monoclinic BaCuAgO2 (C2/c)
functional: r2SCAN+rVV10
atomic volume: 17.1 Å3/atom

Rb2AcYTeS3 (Pm)
functional: PET-MAD-S 1.6 (machine-learned potential)
atomic volume: 32.5 Å3/atom

cinnabar-type HgSe, +1.5% (11-20) biaxial strain
functional: HSE06+D3(BJ)
atomic volume: 25.4 Å3/atom
lab value: unstrained HgSe (F-43m): volume 28.15 Å³/atom (diffraction)

trigonal CsNaPH (P3m1), under 2 GPa
functional: optB88-vdW
atomic volume: 24.5 Å3/atom

tetragonal Au2AgIn (P4/mmm)
functional: AM05
atomic volume: 18.1 Å3/atom

tetragonal NiAu2 (I4/mmm)
functional: HSE06 hybrid DFT
atomic volume: 15.1 Å3/atom

monoclinic Ga2Te3 (Cm)
functional: DFT-LDA
atomic volume: 30.1 Å3/atom

MgCdS2 (R3m)
functional: DFT (PBEsol)
atomic volume: 23.6 Å3/atom

rhombohedral HfSeH2 (R3m)
functional: rev-vdW-DF2
atomic volume: 11.8 Å3/atom

rhombohedral Al7As3Sb4 (R3m)
functional: DFT (PBEsol)
atomic volume: 26.4 Å3/atom

monoclinic BaPtAs2 (P2/m)
functional: optB88-vdW
atomic volume: 25.6 Å3/atom

monoclinic In2B2AsBi3 (C2)
functional: r2SCAN+SOC
atomic volume: 26.1 Å3/atom